How well do first-principles methods describe C26H12N4S2 (P-1)?

### Volume
| source | value | notes |
|---|---|---|
| r²SCAN+rVV10 | 10.79 Å³/atom | calculated |
| lab | 11.65 Å³/atom | 279 K, diffraction |